| Crystal | Space group | System | Functional | Average volume per atom [Å^3/atom] | measured |
|---|---|---|---|---|---|
| orthorhombic caesium lead bromide | - | - | DFT (PBEsol) | 36.7 | volume 39.66 Å³/atom (293 K, diffraction) |
| Ba2IrO4 | I4/mmm | - | PET-OMat-S (machine-learned potential) | 15.9 | - |
| Mg5OSe4 | Immm | - | MS2 | 18.0 | - |
| Nb3Mo5 | P4/mmm | - | LDA+SOC | 15.8 | - |
| In1 Mg1 Sb1 | R3m | - | DFT (PBEsol) | 26.9 | - |
| Mg2Hg2S3Se | R3m | - | DFT (PBEsol) | 24.9 | - |
| Au2 C3 In2 | R3m | - | DFT (r2SCAN) | 16.8 | - |
| Ag2 Ge1 Hg1 Se4 | Pmn21 | under biaxial strain of +2% in the (001) plane | DFT (PBEsol) | 26.4 | - |
| Pt4 Rh3 | Immm | uniaxial strain ε = -1.2% along [001] | PET-MAD-S 1.6 (machine-learned potential) | 14.6 | - |
| Si7 Sn1 | P-4m2 | - | GFN1-xTB (tight binding) | 23.0 | - |
| Ca3 O7 Ti2 | I4/mmm | - | DFT (PBEsol) | 11.9 | - |
| RuIrO4 | Cmmm | - | optB88-vdW | 10.8 | - |